LaLuO$_3$ (lanthanum lutetium oxide) [C2/m], uniaxial strain ε = -0.75% along [010] by GGA-PBE → calculated smallest direct gap 4.022 eV; vs experiment: unstrained LaLuO3 (perovskite, Pnma): optical gap 5.6 eV
ZnSiN$_2$ (zinc silicon nitride) [P3m1], uniaxial strain ε = +1.6% along [1-100] by HSE06@PBE → calculated smallest direct gap 2.119 eV
Na$_6$Cr$_2$O$_8$BrCl [P4mm], using the Ag$_6$Cr$_2$O$_8$BrCl cell parameters by DFT-LDA → calculated smallest direct gap 2.780 eV
BaAg$_2$SnS$_4$ [I222], -0.5% (001) biaxial strain by WC → calculated smallest direct gap 0.958 eV
AlSb (aluminum antimonide) [F-43m], ε$_{biax}$ = +3% in the (111) plane, all other strains zero by GW (G₀W₀@PBE) → calculated smallest direct gap 1.550 eV; vs experiment: AlSb (F-43m): smallest direct gap 2.22 eV (single crystal, 300 K, p-type, electroreflectance)
Sb$_2$Ge$_3$O$_9$, 2D sheet, uniaxially strained in-plane by +1%, normal to a shortest lattice vector by r²SCAN → calculated smallest direct gap 4.680 eV
HfSnO$_4$ [P2$_1$2$_1$2] by HSEsol → calculated smallest direct gap 4.722 eV
NbOCl$_3$ (niobium(V) oxychloride) [P4$_2$/mnm], -2.4% (001) biaxial strain by rev-vdW-DF2 → calculated smallest direct gap 2.451 eV
MgScGaO$_4$ [R3m] by r2SCAN0 → calculated smallest direct gap 5.842 eV
ScTlS$_2$ [P6$_3$/mmc], +2.4% (10-10) biaxial strain by HSE → calculated smallest direct gap 2.779 eV
CsAuCuCl$_3$ [Ama2], uniaxial strain ε = +1.6% along [100] by HSE06+D3(BJ)-ATM → calculated smallest direct gap 2.431 eV
BiAlO$_3$ [R3m] by GGA-PBEsol → calculated smallest direct gap 2.898 eV
Sn$_3$Si [P-4m2], -3% (100) biaxial strain by PBE0 (remark: doubtful: the step to a band edge, which was taken from another method's bands, may not hold here) → calculated smallest direct gap 0.657 eV
Ba$_2$ZrTiO$_6$ [P4/mmm], uniaxial strain ε = +2% along [001] by r²SCAN → calculated smallest direct gap 2.703 eV
HgZnSeTe [R3m] by HSE03 → calculated smallest direct gap 0.335 eV
MgCdS$_2$ [P3m1], uniaxially strained by +4.5% along [11-20], zero transverse strain by HSE06@PBE → calculated smallest direct gap 2.648 eV
hexagonal zinc(II) selenide by HSE06@PBE → calculated smallest direct gap 2.171 eV; vs experiment: band gap 2.83 eV (wurtzite, 300 K)
BC$_2$N [P222$_1$] by HSE06@PBE → calculated smallest direct gap 3.392 eV
InGa$_3$O$_6$ [R3], uniaxial strain ε = +1.5% along [0001] by GW (G₀W₀@PBE) → calculated smallest direct gap 3.812 eV; vs experiment: In0.5Ga1.5O3 (alloy, monoclinic beta-Ga2O3 type (dominant), C2/m): band gap 4.55 eV (film)
BaGeO3 [Amm2] by GW (G₀W₀@PBEsol) → calculated smallest direct gap 2.822 eV
GaAlB$_2$N$_4$ [Amm2], uniaxial strain ε = -1% along [100] by GW (G₀W₀@PBE) → calculated smallest direct gap 4.499 eV
In$_2$GaAlN$_4$ [I-4], +3% (001) biaxial strain by GLLB-SC → calculated smallest direct gap 1.701 eV
Hg$_2$ClI [I4mm], uniaxially strained by +3% along [110], zero transverse strain by HSE06@PBE → calculated smallest direct gap 3.407 eV
InGa2Al2N5 [R3m] by rSCAN → calculated smallest direct gap 1.367 eV